Computed values

formula	space group	system	method	remark	result	experimental value
PdS2	Pbca	-3% uniaxial strain along [001]	PBE+D3(BJ)	doubtful: the k-mesh, or the interpolation on it, may be too coarse	mean distance to the nearest neighbour 2.169 Å; shortest distance from S to its first shell of neighbours 2.080 Å; mean transverse strain 0.474 %	-
In2AlAs2Sb	P3m1	-	PBEsol	-	lattice constant a 4.304 Å; lattice constant c 10.58 Å; density 5.171 g/cm³; mean distance to the nearest neighbour 2.582 Å	-
LaLuO3	P63/mmc	-	MACE-MPA-0 (machine-learned potential)	-	bulk modulus 125 GPa	-
TaWSe4	P-6m2	-	rev-vdW-DF2	-	volume 21 Å³ per atom	-
In2Al5P7	R3m	on the lattice of In2Ga5P7	PBE	-	electron effective mass 0.37 electron masses	-
CaCu2Ge2	I4/mmm	on the lattice of CaCu2Si2	PBEsol	-	resistivity times mean free path, ρλ (along c) 9.059 10⁻¹⁶ Ω m²	-
alpha-LiBO2	-	-	PBEsol	-	static dielectric constant 5	-
BiSb3Se6	R3m	-3% biaxial strain in the (0001) plane	PET-OMat-S+D3(BJ) (machine-learned potential)	-	volume 26 Å³ per atom	-
Mn3OF5	P-1	-	PBE	not the ground state	density of states within about 0.4 eV of the Fermi level 0.176 states/eV per atom; spin polarisation near the Fermi level 99.98 %; largest spin moment on one atom 4.567 μB	-
orthorhombic GeS	Pnma	-1.5% biaxial strain in the (100) plane, other dimensions held	LDA	-	hole mass (harmonic mean over directions) 0.423 m_e	unstrained GeS (orthorhombic layered, Pnma): hole mass = 2.44 m_e (along c, 77 K, ARPES)
2H-SnS2	-	-	PBE+D3(BJ)	-	static dielectric constant 15	static permittivity = 17.8 (in the basal plane, infrared reflectivity)
kyanite (Al2SiO5)	P-1	-	PBEsol	-	volume 9 Å³ per atom	volume = 9.17 Å³/atom (diffraction)
Li2CdCrF7	Ima2	-	r2SCAN	-	largest spin moment on one atom 2.860 μB	-
ZrSi3O8	P2/m	-	LDA	without LO-TO splitting	highest zone-center phonon 931 cm⁻¹	-
Ge6SSe2Te3	C2	-	PBE	doubtful: the gap is so narrow that the bands may be inverted	electron effective mass 0.16 electron masses	-
InAl2GaO6	R3	-	PBE+D3	-	electron effective mass 0.30 electron masses	-